{"formula": "β-magnesium arsenide", "measured": "Mg3As2 (cubic, Ia-3): band gap = 2.6 eV", "xc": "DFT-PBE", "calculated least direct gap [eV]": 0.86}
{"formula": "Cs2NiSb2", "sg": "P3121", "xc": "DFT-HSE06", "calculated least direct gap [eV]": 0.47}
{"formula": "RbCu2I3", "sg": "Cmcm", "xc": "HSEsol", "calculated least direct gap [eV]": 3.46, "density [g/cm³]": 4.91, "energy above competing phases [meV/atom]": 5}
{"formula": "aluminum orthoborate", "sg": "I-4m2", "xc": "DFT-PBE", "calculated least direct gap [eV]": 5.84}
{"formula": "ordered CsRb2Sb0.5P0.5", "sg": "R-3m", "xc": "DFT-HSE06", "calculated least direct gap [eV]": 1.71}
{"formula": "NS2O2", "sg": "Cm", "xc": "DFT-HSE06", "calculated least direct gap [eV]": 2.47}
{"formula": "Ni2TiTcO6", "sg": "R-3", "xc": "r²SCAN+rVV10", "calculated least direct gap [eV]": 1.86}
{"formula": "lithium aluminum disulfide", "sg": "P41212", "xc": "DFT-HSE06", "calculated least direct gap [eV]": 4.99, "density [g/cm³]": 1.98, "energy above competing phases [meV/atom]": 29}
{"formula": "BaCu2GeO4", "sg": "I222", "xc": "DFT-HSE06", "calculated least direct gap [eV]": 2.79, "density [g/cm³]": 5.72}
{"formula": "CsNiO2", "sg": "I-42d", "xc": "PBE+U", "calculated least direct gap [eV]": 1.70}
{"formula": "Tl3ZnBr5", "sg": "Pnma", "xc": "DFT-HSE06", "calculated least direct gap [eV]": 4.11}
{"formula": "tungsten dichloride dioxide", "sg": "Cc", "measured": "band gap = 2.8 eV (UV-vis diffuse reflectance)", "xc": "r²SCAN+rVV10", "calculated least direct gap [eV]": 2.46}